CrISe (I41md, #109) by r²SCAN → ΔHf -0.71 eV per atom
LiI (Pnma) by GGA-PBE → ΔHf -1.23 eV per atom; vs observed: LiI (cubic, Fm-3m): formation enthalpy -270.3 kJ/mol (298 K)
MoTaTe4 (P-62m, #189) by r²SCAN+rVV10 → ΔHf -0.34 eV per atom
F6NiSr (R-3m, #166) by r²SCAN+U → ΔHf -2.65 eV per atom
BaNO3Re (P41, #76) by HSE → ΔHf -1.82 eV per atom
LiOH·H2O (C2/m, #12) by r²SCAN → ΔHf -1.36 eV per atom; vs observed: formation enthalpy -188.77 kcal/mol for LiOH(H2O), or -1.3643 eV/atom (single crystal, 298 K)
spinel Co2NiS4 by r²SCAN → ΔHf -0.54 eV per atom
CsAu3S2 (P-3m1) by HSE → ΔHf -0.57 eV per atom
Cl6Cs2Th (P-3m1, #164) by r²SCAN+rVV10 → ΔHf -2.56 eV per atom; vs observed: formation enthalpy -2128 kJ/mol, or -2.451 eV/atom (298 K, solution calorimetry in hydrochloric acid)
BiClO2Pb (P4/mmm, #123) by r²SCAN+rVV10 → ΔHf -1.48 eV per atom
γ-PdCl2 (P21/c) by r²SCAN+rVV10 → ΔHf -0.71 eV per atom; vs observed: PdCl2 (phase not stated): formation enthalpy -0.687 eV/atom (298 K)
LuSe2 (P21/c, #14) by r²SCAN+rVV10 → ΔHf -1.69 eV per atom